Simulation summary

Ag7AsS6 [P213]; RPBE; volume per atom: 23.1 A^3/atom [lab value: volume = 20.52 Å³/atom (diffraction)]
3R-copper indium oxide; revPBE; lattice parameter a: 3.385 Å; c lattice constant: 17.591 Å [lab value: a = 3.292, c = 17.388 Å (delafossite)]
BN [F-43m]; LAK; lattice parameter a: 3.625 Å [lab value: a = 3.615 Å (zincblende, 298 K)]
BaIn₂O₄ [P2₁/c], r2SCAN-optimized structure; B3LYP; calculated VBM–CBM gap: 3.03 eV [lab value: band gap = 2.8 eV (monoclinic, powder, diffuse reflectance)]